Simulation summary

When Cd2GeAs4 in Pnma, orthorhombic is calculated with r2SCAN, the cell volume per atom is 24.8 Å3/atom. Experiment gives it a volume of 24.12 Å³/atom (diffraction).
We ran r2SCAN on PrPdIn in P-62m, hexagonal and found that its cell volume per atom is 23.5 Å3/atom.